First-principles data

- Ru3IrNi2Al6 (P4mm), copper substituting for nickel (CuNi) (site 2 of 2), 1 in 4: rSCAN (remark: doubtful: the average over energy may be far from the value at the Fermi level itself, and can even change the other way) density of states within about 0.4 eV of the Fermi level 0.335 states/eV per atom
- Ti2NbMoAl12 (Pmmm), neutral Al-on-Ti antisite, 32-atom cell, from the pure elements: PET-OMat-S (machine-learned potential) defect formation energy 2.56 eV
- TiGeSi (Imm2), (010) face, 5.2 Å film: vdW-DF-C09 (remark: doubtful: it includes the strain energy of another functional's geometry) surface energy 1.98 J/m2
- Al2CTe (R3m): DFT-r2SCAN computed smallest direct gap 0.792 eV
- InGaN2 (Cm), iron substituting for gallium (FeGa) (site 1 of 3), 1 in 9: DFT-PBE (remark: doubtful) substitution energy 1.71 eV
- Pb2TiSnO6 (Fm-3m): DFT (LDA) bulk modulus 192 GPa
- β-gallium monosulfide (P6_3/mmc), two-dimensional (2D) nanosheet, 4 layers: PBE0@PBE ionization energy 6.54 eV; vs measured: GaS (P63/mmc): ionisation energy 6.5 eV (ultraviolet photoemission in ultrahigh vacuum)
- MoSTe (P3m1), neutral molybdenum-on-tellurium antisite (MoTe) (site 2 of 4), 36-atom cell, from the pure elements: DFT (LDA) (remark: doubtful: it includes the strain energy of another functional's geometry) defect formation energy 4.04 eV